First-principles data

tetragonal calcium thioaluminate (CaAl2S4) in P-42m
functional: HSE06
formation energy: -1.47 eV per atom

rhombohedral TlBiSTe in R3m, cell parameters taken from KBiSTe
functional: DD-RSH-CAM
theoretical smallest direct gap: 0.923 eV

Ag2PbCdCl6 in R3
functional: r2SCAN
formation energy: -1.07 eV per atom

tetragonal lanthanum magnesium zinc nitride (La2MgZnN) in P4/mmm, under an applied pressure of 3 GPa
functional: HISS
remark: without LO-TO splitting
highest zone-center phonon frequency: 559 cm⁻¹

orthorhombic iron monoaluminide (FeAl) in Cmcm
functional: PET-OMat-S (machine-learned potential)
volume: 12.8 Å³ per atom
experiment: FeAl (Pm-3m): volume = 12.32 Å³/atom (diffraction)

trigonal Nb3TiC2Ge2 in P3m1
functional: PBEsol+DMFT
theoretical band gap: 0.00 eV

cubic titanium manganese rhodium germanide (TiMnRhGe) in F-43m, (001) plane strained biaxially by +1.6%, remaining dimensions unchanged
functional: PBEsol
remark: without LO-TO splitting
highest zone-center phonon frequency: 253 cm⁻¹

ZnNiP in F-43m
functional: WC
density of states within about 0.2 eV of the Fermi level: 0.511 states/eV per atom
mean Fermi velocity: 5.847 10⁵ m/s